Simulation summary

Compound, Space group, Case, Functional, Remark, Result, experiment
lithium(110) slab, Fm-3m, 10.7 Å thick layer, DFT (PBE), -, density of states N(E) averaged over approximately E_F ± 0.2 eV 0.522 states/eV per atom, -
Si4C3Ge, Pmm2, "Al substituting for Si (next to 2 C), 1 in 16", rev-vdW-DF2, doubtful: it includes the strain energy of another functional's geometry, energy of substitution -1.36 eV, -
MnFeAuAl, F-43m, "neutral Au vacancy, 32-atom cell", DFT (PBEsol), -, density of states N(E) averaged over approximately E_F ± 0.4 eV 0.713 states/eV per atom; spin polarization near E_F 15.00 %; total spin moment per cell 35.92 Bohr magnetons; highest spin moment of any atom 3.020 Bohr magnetons, -
CdZn3O4, P3m1, "neutral Cd-on-Zn antisite (site 2 of 3), 32-atom cell, from the pure elements", DFT (PBE), doubtful: it includes the strain energy of another functional's geometry, formation enthalpy 1.37 eV, -
Cu2Sb-type manganese aluminum germanide(100) slab, -, 7.8 Å thick layer, DFT (PBE), -, net magnetization 0.86 Bohr magnetons per atom, -
ordered Zr0.75Ti0.25Te2, P2/m, -, PBE+D3(BJ), -, mass per unit volume 6.798 g/cm³; ⟨d_NN⟩ 2.834 Å; unit-cell edge length a 6.646 Å; b-axis lattice constant 3.823 Å; unit-cell edge length c 12.91 Å; lattice parameter β (conventional cell) 90.23 degrees, -
ordered Ga0.8Al0.2As, I-4, "neutral aluminum on the arsenic site (AlAs) (next to 1 Al and 3 Ga), 30 atoms per supercell", WC, doubtful, total spin moment per cell 0.172 Bohr magnetons; highest spin moment of any atom 0.044 Bohr magnetons, -
AlCu(11-20) slab, R-3m, 5.5 Å thick layer, DFT (PBEsol), -, surface energy per unit area 1.35 J/m^2, -
KNaH2, -, "(110) film, about 10 Å thick ({100} on the underlying cubic axes)", LAK, -, VBM depth below vacuum 4.09 eV, -
ordered Ba0.5Ca0.5Al2Ga2, Cmmm, -, MACE-MPA-0 (machine-learned potential), -, cell volume per atom 21.6 Å^3/atom, -
ilmenite nickel titanate, R-3, -, BLYP, not the ground state, net magnetization 0.40 Bohr magnetons per atom, "saturation moment per atom = 0.446 μB (in a saturating field, 1.5 K, pulsed-field magnetisation)"
ordered Cd0.5Hg0.5S0.5Se0.5(11-20) slab, R3m, 8.5 Å thick layer, DFT (PBEsol), -, VBM depth below vacuum 5.63 eV, -
PbSi4CGe4, Imm2, "substitutional antimony impurity at the germanium site (SbGe) (site 1 of 4), 25% Sb doping", DFT (PBE), doubtful, density of states N(E) averaged over approximately E_F ± 0.4 eV 0.214 states/eV per atom, -
Sn2GeSTe2(11-20) slab, P3m1, 8.4 Å thick layer, DFT (PBE), -, VBM depth below vacuum 4.55 eV, -
vanadium tetrafluoride, P21/c, "two-dimensional structure, number of layers: 2", r2SCAN+D3(BJ), -, highest spin moment of any atom 1.010 Bohr magnetons, -
aluminum nitride, -, "neutral hydrogen in an interstitial position (H(i)), 48-site supercell, μ_N at the N-rich limit", PET-OMat-S (machine-learned potential), -, formation enthalpy 2.79 eV, -